We ran SevenNet-0+D3(BJ) (machine-learned potential) on SiO$_{2}$ in I4$_{1}$/amd, no. 141 (-2.4% uniaxial deformation along [100]) (remark: without LO-TO splitting) and found that its highest Γ-point phonon frequency is 981 1/cm. Experiment gives unstrained SiO2 (rutile (stishovite), P42/mnm) a highest zone-centre phonon of 967 cm⁻¹ (Raman scattering).
We ran GGA-PBEsol on Co$_{3}$IrGeSi$_{3}$ in R3, no. 146 (pressurized to 6 GPa) (remark: without LO-TO splitting) and found that its highest Γ-point phonon frequency is 427 1/cm.
We ran GGA-PBE on Li3Sb in Fm-3m (-2.4% biaxial strain in the (111) plane) (remark: without LO-TO splitting) and found that its highest Γ-point phonon frequency is 363 1/cm.
When NbTiS$_{4}$ in P$\bar{4}$m2, no. 115 is calculated with MACE-MPA-0 (machine-learned potential) (remark: without LO-TO splitting), the highest Γ-point phonon frequency is 252 1/cm.